Simulation summary

- Bi₂IrBa in Cmcm, No. 63: DFT (LDA) computed band-gap energy 0.00 eV
- Ga₅NiTaTi in P4/mmm, No. 123, keeping the TiTaNiAl₅ lattice: DFT-HSE06 computed band-gap energy 0.00 eV
- MgScAlTe4 in I-4, -1% uniaxial strain along [110]: WC computed band-gap energy 1.23 eV
- CdAgCsS₂ in I-4m2, No. 119: mTASK computed band-gap energy 2.55 eV [experiment: CdAgCsS2 (alloy, I4/mmm): band gap 2.42 eV (diffuse reflectance)]